DFT results

According to HSE, Hf5Mn4Cu (space group P4/mmm) (+1.2% uniaxial strain along [110]) has a magnetic moment per atom of 0.5 μB/atom.
At the r²SCAN level, wolframite-type FeWO4 (+1.5% biaxial strain parallel to (001)) shows an electronic DOS in a window of about ±0.4 eV centered on the Fermi energy of 0.391 states/eV per atom, a degree of spin polarisation around EF of -99.41 %, a highest spin magnetic moment among all atomic sites of 3.700 μB, an E_strain of 3.655 meV/atom and a mean in-plane stress σ∥ (positive = tensile) of 3.937 GPa. As measured, unstrained FeWO4 (P2/c) has an ordered moment of 4.75 μB (for Fe, 30 K, neutron powder diffraction).
At the r²SCAN level, Sr5B3O9F (space group Cm) (cell parameters taken from Ca5B3O9F) shows a CBM effective mass of 0.60 mₑ.
At the GFN1-xTB (tight binding) level, Si4CSn3 (space group Pmm2) (-2% biaxial strain parallel to (001)) shows a cell volume per atom of 21 Å3/atom.
At the GGA-PBEsol level, Mg3ZnS3Te (space group Pm) shows a cell volume per atom of 24 Å3/atom.
At the HSE06+BSE level, CO2 (space group Pbcn) (2 GPa) shows an EB of the lowest-lying direct exciton of 4.348 eV and a refractive index at λ = 589 nm from the Bethe–Salpeter equation of 1.522. Experiment gives CO2 (solid, Pa-3) at ambient pressure a refractive index of 1.41 (at 589 nm).
According to r²SCAN, Li2MnSnSe4 (space group I-4) (-1.5% biaxial strain in the (110) plane) has a unit cell dimension c of 11.34 Å, a density of 4.166 g/cm^3, a mean nearest-neighbour distance of 2.524 Å, a min. Li–1NN distance of 2.508 Å, a maximum distance from Li to its first-shell neighbors of 2.577 Å and an out-of-plane strain normal to (110) of 1.333 %. Measurements on unstrained Li2MnSnSe4 (orthorhombic) find a density of 4.126 g/cm³ (calculated from X-ray cell).
At the HSE level, perovskite RbUO3 shows a formation energy per atom of -3.1 eV/atom. As measured, it has a formation enthalpy of -3.153 eV/atom (298.15 K, solution calorimetry).
According to GW (G₀W₀@HSE06), Ga2BPAs2 (space group Imm2) has a calculated direct gap Eg,dir of 1.579 eV.
At the HSE level, Ir3Fe3Cu2 (space group Cmmm) (-2.4% biaxial strain parallel to (001)) (remark: doubtful) shows an E_strain of 17.28 meV/atom and a mean in-plane stress σ∥ (positive = tensile) of -9.085 GPa.
At the GGA-PBEsol level, Fe2Ni (space group Cmcm) shows an electronic DOS in a window of about ±0.2 eV centered on the Fermi energy of 0.894 states/eV per atom, a degree of spin polarisation around EF of -15.02 %, a highest spin magnetic moment among all atomic sites of 2.444 μB, a magnetocrystalline anisotropy energy (MAE, easy axis positive) of 0.010 meV/atom, a MAE per unit volume (positive for easy-axis anisotropy) of 0.144 MJ/m³ and a local orbital moment on the most magnetic species of 0.047 μB.
According to DFT-LDA, Sr4Sn3Si (space group Pmm2) (uniaxial strain ε = +1.5% along [001]) has a cell volume per atom of 31 Å3/atom.
At the DFT-LDA level, Zr2TiS6 (space group P-31m) (remark: doubtful: it includes the strain energy of another functional's geometry) shows a formation energy per atom of -1.6 eV/atom.
At the GGA-PBEsol level, cubic perovskite TlNiF3 shows a formation energy per atom of -1.7 eV/atom.
According to GGA-PBEsol, GaFe (space group Pm-3m) has a density of 8.965 g/cm^3, a mean nearest-neighbour distance of 2.472 Å, an a-axis length of 2.854 Å and a ⟨d⟩ from the Ga site to its 12 NNs of 2.600 Å.
At the DFT-LDA level, C4H6N4O3S2 (space group P-1) (remark: doubtful) shows a direction-averaged hole mass mh (harmonic mean) of 5.998 mₑ.